Benchmark for CsC10 (Im-3)

Volume: calculated: r²SCAN 12.64 Å³/atom | expt.: 12.42 Å³/atom (diffraction)
Density: calculated: r²SCAN 3.02 g/cm³ | expt.: 3.08 g/cm³ (bcc, powder, X-ray Rietveld refinement)